PBEsol run on BaSrZrTiO6 (space group Pmm2), -2.4% uniaxial strain along [001] finished: E_strained − E_unstrained = 6.122 meV atom⁻¹, σ (uniaxial, tension positive) = -6.210 GPa
GFN1-xTB (tight binding) run on B3 aluminum arsenide, under 2 GPa pressure finished: V/N = 21.1 Å³ per atom; vs lab value: AlAs (F-43m) at ambient pressure: volume 22.67 Å³/atom (diffraction)